Calculated properties

## C4 Ca3 Li1 (#71)
r2SCAN results
volume: 16 A^3/atom

## CsPd2Se3 (R-3m)
r2SCAN+rVV10 results
volume: 28 A^3/atom

## Be1 C7 N2 (#119)
r2SCAN results
volume: 6 A^3/atom

## Ge2 H1 Na1 O1 (#164)
r2SCAN+rVV10 results
volume: 17 A^3/atom

## NiSO4 (Cmcm)
r2SCAN+rVV10 results
volume: 10 A^3/atom
experiment: volume = 10.68 Å³/atom (diffraction)

## NaTmTl4Pb2 (I4/mmm)
r2SCAN results
volume: 27 A^3/atom

## Cl1 Cs1 I2 Sn1 (#26)
r2SCAN+rVV10 results
volume: 42 A^3/atom

## Cs5 Ge1 P3 (#189)
r2SCAN+rVV10 results
volume: 42 A^3/atom
experiment: Cs5 Ge1 P3 (Pnma): volume = 37.21 Å³/atom (diffraction)

## lithium tungstate (Li2WO4) (#62)
r2SCAN results
volume: 12 A^3/atom
experiment: Li2WO4 (C2/c): volume = 10.36 Å³/atom (diffraction)

## Mg1 S2 (#62)
r2SCAN results
volume: 20 A^3/atom

## Li2 Mg1 O4 Ti1 (#119)
r2SCAN results
volume: 9 A^3/atom

## As2 Co1 O6 (#162)
r2SCAN+U results
volume: 10 A^3/atom

## Nb5B3C (Cmcm)
r2SCAN results
volume: 12 A^3/atom

## Ca2Ni2CN (P4/mmm)
r2SCAN+rVV10 results
volume: 15 A^3/atom

## GeSi (P63mc)
r2SCAN+rVV10 results
volume: 21 A^3/atom

## F14 H20 O7 Si17 (#1)
r2SCAN+rVV10 results
volume: 15 A^3/atom